Simulation summary

Formula, Space group, System, expt., Theory, Remark, Result
triclinic La₄Gd₄Cu₄ZrTiO₂₀, "P1̄, no. 2", -, -, r2SCAN+U, -, G 66 GPa; Young's modulus (Y) 171 GPa
orthorhombic CsZnInAs₂, "Pnma, no. 62", carriers: electrons, -, DFT-HSE06, -, "HSE06 electron effective mass along the lightest direction 0.07 m_e; HSE06 electron effective mass along the heaviest direction 0.08 m_e; assured m*_DOS,e (HSE06) 0.07 m_e; Nv*K* (electrons, HSE06) 0.9; assured electron complexity factor (HSE06) 0.9; smallest HSE06-calculated vertical energy difference between the electron band and the next band near the CB edge 0.41 eV"
Mg2CuAgSb2, I-4c2, -, -, DFT-r2SCAN, -, G 29.6 GPa; Young's modulus (Y) 77.6 GPa
rhombohedral SiBCP, "R3m, no. 160", temperature: 300, -, DFT-r2SCAN, -, "κL along the highest-κ direction at 300 K (r2SCAN, BTE) 374.37 W/m·K; isotropic average of the lattice thermal conductivity tensor at 300 K without isotopic disorder (phonon Boltzmann equation, r2SCAN meta-GGA) 386.81 W/m·K; four-phonon contribution to the total scattering rate of heat-carrying phonons at 300 K (BTE, r2SCAN) 1.9 %; κ-weighted median phonon MFP (r2SCAN, BTE, 300 K) 323.7 nm; κL along a at 300 K (BTE, r2SCAN) 374.37 W/m·K; κ_lat,b (300 K, BTE, r2SCAN) 374.37 W/m·K"
BeTiGeO5, Pnma, -, -, DFT-r2SCAN, -, magnetic moment 0.0 μ_B/atom
Ba3Al2Sb4, Pnma, -, -, DFT-HSE06, -, magnetic moment 0.0 μ_B/atom
tetragonal TaNb₂B₃O₁₂(103) slab, "I4₁/amd, no. 141", -, -, DFT-r2SCAN, -, γ_surf 0.9 J/m2
Cs2Sb, Pnma, -, -, r2SCAN+rVV10, -, magnetic moment 0.0 μ_B/atom
orthorhombic Hg₂SnSe₄, "P2₁2₁2₁, no. 19", -, -, r2SCAN+rVV10, -, calculated Kane energy at the minimum direct band gap 2.09 eV; calculated optical absorption edge minus bandgap 0.24 eV
Sr4V3C3Cl4F4, Cmcm, "wavelength: 555, thickness: 200", -, "r2SCAN, for the best-conducting or the mean polarisation", above a zero of ε1 at 1.28 eV that is too damped to count, Epl of the lowest plasmon mode (best-conducting or average polarization) 16.51 eV
orthorhombic SrCu₂O₄, "Ibam, no. 72", -, -, r2SCAN+U, -, volume 14 A^3/atom
cubic ZnSc₂S₄(311) slab, "Fd3̄m, no. 227", -, -, DFT-r2SCAN, -, γ_surf 0.8 J/m2
cubic Nb₆IrAl, "Pm3̄, no. 200", -, -, isotropic Eliashberg theory in r2SCAN, -, superconducting transition temperature from isotropic Eliashberg theory 4.4 K
Cd2TeS, R3m, -, -, DFT-HSE06, -, calculated minimum direct band gap 0.88 eV
cubic AcAlO₃, "Pm3̄m, no. 221", -, -, DFT-HSE06, -, calculated band-gap energy 5.6 eV
tetragonal Na₄NbO₄, "I4/mmm, no. 139", -, -, DFT-r2SCAN, -, magnetic moment 0.0 μ_B/atom
hexagonal Ti₅CuBi₃, "P6₃/mcm, no. 193", -, -, DFT-r2SCAN, -, bulk modulus K 113 GPa
chalcopyrite MgSiAs₂(110) slab, "I4̄2d, no. 122", -, -, DFT-r2SCAN, -, γ_surf 0.7 J/m2
half-Heusler TiNiGe, "F4̄3m, no. 216", -, -, r2SCAN+rVV10, -, bulk modulus K 164 GPa
trigonal Sb₃AsSe₅S, "P3m1, no. 156", -, -, HSE06 with spin-orbit coupling, -, minimum direct gap minus fundamental gap from HSE06 with spin-orbit coupling 0.00 eV; Eg(HSE06) − Eg(HSE06+SOC) 0.10 eV
trigonal Ca₂Sc₄SiSe₅, "P3̄m1, no. 164", -, -, "a learned potential, on a structure that the potential relaxed and DFT didn't", -, "volume after relaxation with a machine-learning interatomic potential instead of DFT 21.78 A^3/atom; MLIP formation energy (MLIP-relaxed structure, no DFT relaxation) -1.772 eV atom⁻¹; MLIP energy above competing phases (MLIP-relaxed structure, no DFT relaxation) 63 meV per atom"
orthorhombic Mg₇Si₂B₁₀, "Pmn2₁, no. 31", -, -, DFT-r2SCAN, -, spectral width of the hyperbolic region 0.19 eV; chroma C* 8; color coordinate L* 74; CIE a* 8; yellowness (b*) 1; minimum plasma energy over polarizations 1.59 eV
tetragonal NbMoO₄, "I4₁md, no. 109", -, -, "r2SCAN+U with independent particles and r2SCAN+U's gap, where absorption reaches 1 per μm", "by direct transitions alone, 0.08 eV above the indirect gap", E(α = 1 μm⁻¹) 1.66 eV
trigonal Ti₃Al₇C₂, "P3̄m1, no. 164", -, -, DFT-r2SCAN, -, "r2SCAN square-wire resistivity ρ (w = 8 nm, T = 300 K) 17.6 μΩ-cm"
tetragonal AlHfTe, "P4/nmm, no. 129", -, -, r2SCAN+D4, -, bulk modulus K 93 GPa
orthorhombic Ca₅In₂P₆, "Pbam, no. 55", -, -, DFT-r2SCAN, -, G 38 GPa; Young's modulus (Y) 93 GPa
cubic TaMn₂, "Fd3̄m, no. 227", -, "TaMn2 (P63/mmc): formation enthalpy -43 kJ/mol (give or take 0.026, by direct synthesis calorimetry)", DFT-r2SCAN, -, E_f -0.1 eV atom⁻¹
tetragonal RbLi₂I₂Br, "P4̄m2, no. 115", -, -, r2SCAN+rVV10, -, volume 32 A^3/atom
trigonal Ir₂Ga₂Si, "P3̄m1, no. 164", -, -, DFT-PBEsol, -, G 53 GPa; Young's modulus (Y) 146 GPa
trigonal ScIr₃Te₂, "P3̄m1, no. 164", -, -, r2SCAN+D4, -, volume 19 A^3/atom
orthorhombic Sn₂OIF, "Cccm, no. 66", -, -, MS2, -, calculated band-gap energy 1.2 eV
Sc10O6Se9, C2/m, (132) surface, -, r2SCAN+rVV10, -, γ_surf 0.6 J/m2